Simulation summary

- NbGa₂O₄ (niobium gallium oxide) (Imma, no. 74): GGA-PBEsol D(E) averaged from about 0.4 eV below to about 0.4 eV above EF 0.499 states/eV per atom
- AlB₂N₂Sb (P3m1, no. 156), lattice parameters set to AlB₂N₂As values: BLYP D(E) averaged from about 0.2 eV below to about 0.2 eV above EF 0.158 states/eV per atom
- LaY₂In₃Se₆ (lanthanum yttrium indium selenide) (C2/c, no. 15): PET-OMat-S (machine-learned potential) atomic volume 30.0 Å3/atom
- moganite (SiO₂), +4.5% shear, axes [010] and [001]: DFT-LDA computed smallest direct gap 5.998 eV; vs measured: unstrained SiO2 (P42/mnm): optical gap 8.75 eV (single crystal, 290 K, optical absorption threshold)
- In₄CuO₇ (indium copper oxide) (C2/m, no. 12), at 8 gigapascals: GGA-PBEsol D(E) averaged from about 0.4 eV below to about 0.4 eV above EF 0.067 states/eV per atom
- C₆I₆ (P2₁/c, no. 14): MACE-MPA-0+D3(BJ) (machine-learned potential) atomic volume 24.9 Å3/atom; vs measured: volume 25.07 Å³/atom (100 K, diffraction)
- ordered Cd₀.₆Zn₀.₄S₀.₂Se₀.₈ (R3m, no. 160): MACE-MPA-0 (machine-learned potential) GH 16.45 GPa, VRH Young's modulus 44.23 GPa, elastic stiffness c11 73.29 GPa, elastic stiffness c12 34.61 GPa, elastic stiffness c13 31.19 GPa, elastic stiffness c33 87.37 GPa
- Mn₂Fe₅Co intermetallic (Imm2, no. 44): HSE (remark: doubtful: the cells may be in different spin or electronic states, so their differences needn't come from the stated change) D(E) averaged from about 0.2 eV below to about 0.2 eV above EF 0.512 states/eV per atom
- ZnScPdNi intermetallic (F-43m, no. 216): DFT-LDA ΔEf -0.60 eV atom⁻¹
- CdO (P63mc), at 8 GPa: GGA-PBEsol (V − V0)/V0 -6.620 %
- ordered Cd₀.₇₅Hg₀.₂₅Se (R3m, no. 160): SCAN (remark: doubtful: the gap is so narrow that the bands may be inverted) me* 0.03 m_0
- 2H-SrNiO₃: rev-vdW-DF2 mh* (harmonic average over directions) 3.371 m_0
- TiMnO₃-II: optB86b-vdW+U highest spin magnetic moment among all atomic sites 4.606 μB; vs measured: ordered moment 3.9 μB (for Mn, 2 K, neutron diffraction)
- Ca₂Lu₃ScO₈ (calcium lutetium scandium oxide) (Cm, no. 8): HSE mass density 7.077 g/cm^3, ⟨dNN⟩ 2.177 Å, lattice constant a 10.65 Å, lattice constant b 3.211 Å, c lattice constant 10.68 Å, β (conventional cell) 90.56 degrees
- ordered In₂.₅Ga₀.₅AlNP₃ (Cm, no. 8), ε_[001] = -1%, uniaxial: MACE-MPA-0 (machine-learned potential) atomic volume 21.4 Å3/atom
- TiRuAl₅ intermetallic (P4/mmm, no. 123), ε_biax = -3% in the (001) plane: DFT-LDA D(E) averaged from about 0.2 eV below to about 0.2 eV above EF 0.376 states/eV per atom